Calculated properties

With PBEsol, we obtain for monoclinic In2Na2S3Te in No. 5 a computed bandgap energy of 1.7 eV.
Calculations on trigonal RhSrNaF6 in No. 149 (+0.8% isotropic strain within the (0001) plane) with r²SCAN (remark: doubtful) yield a me* of 4.86 m_0.
Calculations on trigonal CuCa2BaSi2O8 in No. 164 with SevenNet-0 (machine-learned potential) yield a frequency of the lowest Γ-point optical mode (negative values denote imaginary frequencies) of -176.5 cm⁻¹.
Calculations on LaTaO4 in I41/a (at 10 GPa) with PET-OMat-S (machine-learned potential) yield an average volume per atom of 13 Å³/atom. As measured, LaTaO4 (Cmc21) at ambient pressure has a volume of 13.70 Å³/atom (diffraction).